Calculated properties

Task: estimate the GGA-PBEsol result for orthorhombic Ca2Si [Pnma].
Answer: volume 26.6 Å³/atom

Q: What does Tersoff (force field) give for tetragonal Ge2Si [I41/amd] (+2% biaxial strain in the (001) plane)?
A: The volume is 22.2 Å³/atom.

Q: What does DFT-LDA give for hexagonal rhodium aluminide (RhAl) [P63/mmc]?
A: The volume is 13.5 Å³/atom.

Q: What does GGA-PBEsol give for cubic rhenium(VI) oxide (-0.75% uniaxial strain along [110])?
A: The volume is 13.1 Å³/atom.
In experiments on unstrained ReO3 (Pm-3m), the volume is 13.02 Å³/atom (diffraction).

Q: What does PET-OMat-S (machine-learned potential) give for cubic niobium monoselenide (NbSe) [Pm-3m]?
A: The volume is 21.7 Å³/atom.

Task: estimate the DFT-LDA result for trigonal zinc silicon nitride (ZnSiN2) [P3m1] (at 1.5 GPa).
Answer: volume 10.1 Å³/atom

Task: estimate the r²SCAN result for half-Heusler titanium nickel stannide (at 7.5 GPa).
Answer: volume 16.4 Å³/atom
Experiment gives TiNiSn (F-43m) at ambient pressure a volume of 17.47 Å³/atom (diffraction).

Q: What does AM05 give for cubic caesium auride (CsAu) [Pm-3m]?
A: The volume is 37.0 Å³/atom.
Experiment gives it a volume of 38.60 Å³/atom (293 K, diffraction).

Task: estimate the PBE+D3(BJ) result for B1 silver monobromide (at 6 GPa).
Answer: volume 21.6 Å³/atom
When AgBr (Fm-3m) at ambient pressure is measured, the volume is 24.07 Å³/atom (diffraction).

Task: estimate the DFT-LDA result for Ti2CN [P4/mmm].
Answer: volume 9.4 Å³/atom

Q: What does GGA-PBE give for niningerite (magnesium monosulfide) (at 15 GPa)?
A: The volume is 15.4 Å³/atom.
When MgS (Fm-3m) at ambient pressure is measured, the volume is 17.61 Å³/atom (diffraction).

Task: estimate the GGA-PBEsol result for cubic NbWMo2 [Fm-3m].
Answer: volume 15.9 Å³/atom

Q: What does r²SCAN give for tetragonal indium metal (In) [I4/mmm] (+3% uniaxial strain along [100])?
A: The volume is 26.4 Å³/atom.
In experiments on unstrained In (I4/mmm), the volume is 26.02 Å³/atom (diffraction).

Q: What does GGA-PBE give for zinc-blende boron monophosphide?
A: The volume is 11.7 Å³/atom.
Experiment gives it a volume of 11.68 Å³/atom (diffraction).

Q: What does DFT-LDA give for antifluorite disodium selenide [Fm-3m] (at 0.5 GPa)?
A: The volume is 24.0 Å³/atom.
Measurements on Na2Se (Fm-3m) at ambient pressure find a volume of 26.31 Å³/atom (diffraction).

Task: estimate the PET-OMat-S (machine-learned potential) result for tetragonal lead(II) titanate (remark: doubtful: it relaxed to a cell whose proportions differ from the given one's by over 8%).
Answer: volume 14.0 Å³/atom
In experiments on it, the volume is 12.67 Å³/atom (158 K, diffraction).

Q: What does TPSS give for wurtzite indium mononitride (+4.5% biaxial strain in the (0001) plane)?
A: The volume is 16.7 Å³/atom.
Experimentally, unstrained InN (P63mc) has a volume of 15.39 Å³/atom (diffraction).

Task: estimate the PBE+rVV10L result for B2 TiRu [Pm-3m] (+0.5% biaxial strain in the (001) plane).
Answer: volume 14.6 Å³/atom
As measured, unstrained TiRu (Pm-3m) has a volume of 14.47 Å³/atom (diffraction).

Task: estimate the GGA-PBEsol result for rhombohedral ordered Hf0.5Zr0.5C [R-3m].
Answer: volume 12.5 Å³/atom

Q: What does PET-OMAD-S (machine-learned potential) give for tetragonal calcium dicarbide (CaC2) [I4/mmm] (+0.8% biaxial strain in the (100) plane)?
A: The volume is 15.6 Å³/atom.
In experiments on unstrained CaC2 (P-1), the volume is 16.32 Å³/atom (diffraction).

Q: What does r²SCAN+SOC give for hexagonal NbMo3N4 [P-6m2]?
A: The volume is 10.2 Å³/atom.

Task: estimate the PET-OMat-S (machine-learned potential) result for Na3As-type trilithium phosphide (+1.5% biaxial strain in the (11-20) plane).
Answer: volume 15.0 Å³/atom
When unstrained Li3P (P63/mmc) is measured, the volume is 14.63 Å³/atom (167 K, diffraction).

Q: What does PET-OMat-S (machine-learned potential) give for O3-NaRhO2 (-4.5% biaxial strain in the (0001) plane)?
A: The volume is 10.6 Å³/atom.
In experiments on unstrained NaRhO2 (R-3m), the volume is 10.75 Å³/atom (diffraction).

Q: What does r²SCAN give for cubic Li3AuO [Pm-3m]?
A: The volume is 12.0 Å³/atom.

Q: What does PET-OMat-S (machine-learned potential) give for tetragonal HfZrCSi [P4/mmm]?
A: The volume is 16.1 Å³/atom.

Task: estimate the GGA-PBE result for tetragonal ScPbSe2 [P4/mmm].
Answer: volume 25.5 Å³/atom

Task: estimate the DFT-LDA result for purple plague (gold dialuminide).
Answer: volume 17.7 Å³/atom
Experiment gives it a volume of 18.00 Å³/atom (diffraction).

Task: estimate the GFN1-xTB (tight binding) result for tetragonal ordered Al0.5Ga0.5P [P-4m2].
Answer: volume 21.9 Å³/atom

Task: estimate the PET-OMAD-S (machine-learned potential) result for NaCl-type scandium monobismuthide.
Answer: volume 26.1 Å³/atom

Q: What does MACE-MPA-0 (machine-learned potential) give for breithauptite (nickel monoantimonide)?
A: The volume is 17.7 Å³/atom.
As measured, NiSb (P63/mmc) has a volume of 17.28 Å³/atom (diffraction).

Q: What does PET-OMat-S (machine-learned potential) give for tetragonal TiMo5Pt2 [P-4m2]?
A: The volume is 15.7 Å³/atom.

Q: What does LAK give for cubic RuOs3Al4 [Im-3m]?
A: The volume is 13.6 Å³/atom.